First-principles data

DFT-r2SCAN predicts that the (2 1 0) Heusler Co2MnSn surface has a work function φ of 4.22 eV. r²SCAN+rVV10 gives the (1 1 0) Ba2 S4 Ta1 surface (I4/mmm) a work function φ of 3.68 eV. DFT-r2SCAN gives the (110) surface of antiperovskite Er3TlC (Pm-3m) a work function φ of 2.38 eV. DFT-r2SCAN gives the (1 1 -1) Au2 La5 surface (C2/c) a work function φ of 2.77 eV. DFT-r2SCAN predicts that the (1 0 3) Ca2 Ho1 Zn3 surface (P4/mmm) has a work function φ of 3.29 eV. DFT-r2SCAN predicts that the (2 2 1) Fe2 Pd5 surface (C2/c) has a work function φ of 4.68 eV. DFT-r2SCAN gives the (20-21) B2 Lu1 Mn3 surface (P6/mmm) a work function φ of 3.90 eV. DFT-r2SCAN predicts that the (100) surface of LiAg3O4 (Cmmm) has a work function φ of 4.79 eV. DFT-r2SCAN gives the (01-15) ε-Hf3N2 surface a work function φ of 3.27 eV. DFT-r2SCAN predicts that the (1 1 2) Al1 Ni2 Y2 surface (Immm) (non-spin-polarized) has a work function φ of 3.54 eV. DFT-r2SCAN predicts that the (0 0 1) As2 Nb1 Ni1 surface (Pnma) (non-spin-polarized) has a work function φ of 5.01 eV. DFT-r2SCAN gives the (001) surface of Hf2Zr2N3 (C2/m) a work function φ of 3.53 eV. DFT-r2SCAN predicts that the (1 1 0) Mg2 Pt1 surface (I4/mcm) has a work function φ of 3.47 eV. DFT-r2SCAN predicts that the (01-18) Ag1 Al2 Pr1 surface (R-3m) has a work function φ of 3.59 eV. DFT-r2SCAN predicts that the (1 0 -1) Hf5 N6 Y1 surface (C2/m) has a work function φ of 1.91 eV. r²SCAN+rVV10 predicts that the (0 4 1) Al2 Ni5 Zn1 surface (Pbam) (non-spin-polarized) has a work function φ of 4.96 eV. DFT-r2SCAN predicts that the (1 0 1) Ge1 Pt2 surface (I4/mmm) has a work function φ of 5.06 eV. Experiment gives Pt2Si (I4/mmm) a work function of 5.17 eV (photoemission in ultrahigh vacuum). DFT-r2SCAN predicts that the (0 0 1) tetragonal Pt2Si surface has a work function φ of 5.07 eV. DFT-r2SCAN predicts that the (114) surface of Fe3Al2Si4 (Cmcm) (no spin) has a work function φ of 4.71 eV. r²SCAN+rVV10 predicts that the (201) surface of Ta2MnB2 (P4/mbm) has a work function φ of 4.59 eV. DFT-r2SCAN predicts that the (10-17) B1 Pt3 Zn1 surface (R-3m) has a work function φ of 5.11 eV. In experiments on the (310) surface of Nb (Im-3m), the work function is 4.18 eV ((310) face). DFT-r2SCAN predicts that the (3 1 0) Nb surface has a work function φ of 3.69 eV. r²SCAN+rVV10 gives the (2 1 0) In4 Te1 surface (I4/m) a work function φ of 4.00 eV. DFT-r2SCAN predicts that the (4 1 1) Cu4 Pr3 Si4 surface (Immm) has a work function φ of 3.63 eV. DFT-r2SCAN gives the (0001) In2 Li7 surface (P-3m1) a work function φ of 2.94 eV. DFT-r2SCAN predicts that the (2 1 0) Mo3 Ta1 surface (Pm-3n) has a work function φ of 4.19 eV. DFT-r2SCAN gives the (1 1 4) Ga8 Tb3 surface (Immm) a work function φ of 4.04 eV. DFT-r2SCAN gives the (100) surface of Sr2Ni (C2/m) a work function φ of 2.67 eV. DFT-r2SCAN predicts that the (2 1 0) β′-AgZn surface has a work function φ of 4.39 eV. DFT-r2SCAN predicts that the (1 0 0) ordered In0.5Al0.5Se surface (I4/mcm) has a work function φ of 5.20 eV. DFT-r2SCAN predicts that the (1 0 0) Ba1 Bi2 Pd4 surface (I4/mcm) has a work function φ of 2.95 eV. DFT-r2SCAN gives the (5 1 -2) Ga2 La1 Mg3 surface (C2/m) a work function φ of 3.74 eV.